First-principles data

1. HfZrV4 [F-43m], Ti substituting for Hf, 1 in 4: HSE ΔE$_{sub}$ -0.04 eV
2. KFeTi2O6 [C2/c], F substituting for O (site 3 of 3), 1 in 24: r²SCAN (remark: not the ground state) total magnetic moment per cell 19 Bohr magnetons, maximum spin magnetic moment on a single atom 3.783 Bohr magnetons
3. Zn2GeO4 [I41/amd], Si substituting for Ge, 1 in 4: r²SCAN a 5.868 Å, c 8.299 Å, average distance from the impurity site to the 4 nearest atoms 1.666 Å, per-atom volume change ΔV/V$_{0}$ -1.678 %
4. CaYPd$_{4}$Al$_{2}$ [P$\bar{6}$m2, #187], tantalum substituting for yttrium, 1 of 4 replaced: GGA-PBEsol D(E) averaged from about 0.4 eV below to about 0.4 eV above E$_{F}$ 0.527 states/eV per atom
5. Ga2STe2 [Imm2], (100) surface, 12.3 Å film: PET-OMAD-S (machine-learned potential) specific surface energy 0.35 J m-2
6. Sc$_{2}$Pd$_{8}$Te [P4/mmm, #123], yttrium substituting for scandium, 1 of 6 replaced: r²SCAN D(E) averaged from about 0.4 eV below to about 0.4 eV above E$_{F}$ 0.292 states/eV per atom
7. TiNb$_{3}$C$_{2}$N$_{2}$ [R3m, #160], neutral nitrogen vacancy (next to 3 Nb and 3 Ti), 32-atom supercell, referenced to the pure elements: r²SCAN+SOC E$_{f}$ 2.15 eV
8. HfTaSe$_{4}$ [P$\bar{3}$m1, #164], neutral antisite tantalum on the hafnium sublattice, supercell size: 36 atoms: r²SCAN+D3(BJ) D(E) averaged from about 0.4 eV below to about 0.4 eV above E$_{F}$ 0.396 states/eV per atom
9. BeCd$_{4}$Se$_{2}$S$_{3}$ [C2, #5]: PET-OMAD-S+D3(BJ) (machine-learned potential) speed of sound (shear waves, polycrystal) 1.998 km s⁻¹, θ$_{D}$^el 236.5 K
10. Y$_{3}$IrPd$_{2}$Al$_{3}$ [P31m, #157], neutral antisite aluminum on the yttrium sublattice, 27-atom supercell, referenced to the pure elements: r²SCAN E$_{f}$ 1.11 eV
11. Ti$_{2}$NbMo$_{3}$ [C2, #5], chromium substituting for molybdenum (next to 6 Mo, 4 Nb and 4 Ti), 1 of 12 replaced: r²SCAN a 4.367 Å, b lattice parameter 13.79 Å, c 3.192 Å, average distance from the impurity site to the 14 nearest atoms 2.921 Å, per-atom volume change ΔV/V$_{0}$ -1.017 %
12. ScCu$_{5}$ [P6/mmm, #191]: GGA-PBEsol bulk modulus 137 GPa
13. LaZnIn [C2/m, #12]: GGA-PBEsol θ$_{D}$^el 254.0 K
14. FeNi$_{6}$Ge [P4/mmm, #123], neutral nickel vacancy (next to 4 Fe and 8 Ni), supercell size: 32 atoms: BEEF-vdW D(E) averaged from about 0.4 eV below to about 0.4 eV above E$_{F}$ 0.826 states/eV per atom, electron spin polarization in an energy window around E$_{F}$ -35.41 %, total magnetic moment per cell 20.72 Bohr magnetons, maximum spin magnetic moment on a single atom 2.944 Bohr magnetons
15. SrN$_{6}$ [Fddd, #70], neutral nitrogen vacancy (3-fold site), 56-site supercell, μ_N at the N-rich limit: vdW-DF-cx (remark: doubtful: it includes the strain energy of another functional's geometry) E$_{f}$ 0.82 eV
16. strontium pyrovanadate [C2/m, #12], (1 1 0) face, 11.8 Å thin film: GGA-PBEsol conduction band minimum below the vacuum level 2.77 eV
17. IrPtGe$_{2}$ [P2$_{1}$/m, #11], neutral platinum vacancy, 32-atom supercell, referenced to the pure elements: HSE (remark: doubtful: it includes the strain energy of another functional's geometry) E$_{f}$ 2.22 eV
18. AlGaBi$_{2}$O$_{8}$ [Immm, #71]: r²SCAN E$_{form}$ -1.63 eV/atom
19. In$_{3}$Ga$_{2}$P$_{5}$ [Imm2, #44], neutral copper in an interstitial position, supercell size: 30 atoms: vdW-DF2 calculated widest DOS gap near the Fermi level E$_{F}$ 0.546 eV, calculated energy of the lowest unoccupied state relative to the highest occupied state 0.000 eV
20. Si$_{4}$CSnGe$_{2}$ [Cm, #8]: HSE E$_{form}$ 0.37 eV/atom
21. V$_{5}$W$_{3}$ [Cmmm, #65]: r²SCAN a 8.460 Å, b lattice parameter 8.800 Å, c 3.063 Å, crystallographic density D$_{x}$ 11.74 g/cm^3, mean nearest-neighbor separation 2.611 Å, average bond length from V to its 8 closest atoms 2.642 Å
22. MgSnP$_{2}$O$_{8}$ [C2/m, #12]: GGA-PBEsol V/N 11.5 A^3/atom
23. Nb$_{2}$W$_{8}$Mo [C2/m, #12]: r²SCAN shortest interatomic distance 2.723 Å
24. Ru$_{2}$Al$_{3}$ [I4/mmm, #139], lithium substituting for ruthenium, 5.56% Li-doped: r²SCAN+rVV10 D(E) averaged from about 0.4 eV below to about 0.4 eV above E$_{F}$ 0.271 states/eV per atom
25. Sc$_{6}$ZnTe$_{2}$ [P$\bar{6}$2m, #189], titanium substituting for scandium (12-fold site), 1 of 18 replaced: r²SCAN D(E) averaged from about 0.4 eV below to about 0.4 eV above E$_{F}$ 1.016 states/eV per atom
26. MoAl$_{5}$ [R$\bar{3}$c, #167]: r²SCAN+SOC D(E) averaged from about 0.4 eV below to about 0.4 eV above E$_{F}$ 0.243 states/eV per atom
27. Nb$_{6}$FeSn$_{2}$ [P31m, #157], cadmium substituting for tin, 1 of 6 replaced: GGA-PBEsol D(E) averaged from about 0.4 eV below to about 0.4 eV above E$_{F}$ 0.851 states/eV per atom
28. AgCu$_{9}$ [P4/mmm, #123], (1 1 0) face, 5.5 Å thin film: DFT-LDA (remark: doubtful: it includes the strain energy of another functional's geometry) specific surface energy 2.14 J m-2
29. hcp gold [P6$_{3}$/mmc, #194], zinc on a lattice site, 1 of 36 replaced: optB86b-vdW D(E) averaged from about 0.4 eV below to about 0.4 eV above E$_{F}$ 0.316 states/eV per atom
30. chalcopyrite zinc germanium arsenide [I$\bar{4}$2d, #122], nickel substituting for germanium, 1 of 8 replaced: GGA-PBEsol (remark: doubtful) ΔE$_{sub}$ 0.97 eV
31. W2Pt3Pd [Pmm2]: PET-OMAD-S (machine-learned potential) bulk modulus 290 GPa
32. Ruddlesden-Popper Sr2TiO4 [I4/mmm], Sc substituting for Sr, 1 in 10: HSE calculated widest DOS gap near the Fermi level E$_{F}$ 3.394 eV, calculated energy of the lowest unoccupied state relative to the highest occupied state 0.000 eV; vs measured: undoped Sr2TiO4 (I4/mmm): band gap 3.5 eV (powder, UV-Vis against BaSO4)